DFT results

Crystal  Symmetry  System  Method  Volume [Å³ per atom]  measured
CsRbPdGe2 (cesium rubidium palladium germanide)  P-6m2, #187  -  LDA  41  -
Cu2C2N2TeSe  P3m1, #156  -  vdW-DF3-opt1  21  -
α-disodium carbonate  -  (0001) in-plane biaxial strain of -1.5%  r2SCAN  12  unstrained Na2CO3 (C2/m): volume = 11.39 Å³/atom (110 K, diffraction)
Au5NiAs  P4/mmm  -  r2SCAN  18  -
Ga2Al2AsSb3  Fmm2, #42  -  BLYP  30  -
GaIn4AsSb4  R3m  +1% uniaxial strain along [0001]  PET-OMAD-S (machine-learned potential)  32  -
BaAgAuSiTe3Se  P1, #1  -  PBEsol  30  -
Zr2Ti2Ru3N7 (zirconium titanium ruthenium nitride)  R3m, #160  -  r2SCAN  10  -
intermetallic TaCu5  P-62m, #189  uniaxial strain ε = +2% along [0001]  PBEsol  13  -
AgTePSe  R3m, #160  -  r2SCAN  28  -
C6H12Cl2HgN4Se3  P-1, #2  -  r2SCAN+rVV10  13  -
TiGeO4  P21/c, #14  -  PBEsol  10  -
intermetallic Co2Sn3  P-4c2, #116  -  PBEsol  17  -
intermetallic TaAg8  I4/mmm, #139  at 2 gigapascals  GFN1-xTB (tight binding)  18  -
Ca3SiO  Imma, #74  uniaxial strain ε = -1% along [100]  HSE06  21  unstrained Ca3SiO (Pnma): volume = 20.98 Å³/atom (diffraction)
HgZn4Te5  R3m  -  LDA  29  -